Crystal & Method & Volume [Å³/atom] & experiment \\
\hline
paraelectric antimony sulfide iodide & HSE06 & 32 & volume 29.73 Å³/atom (diffraction) \\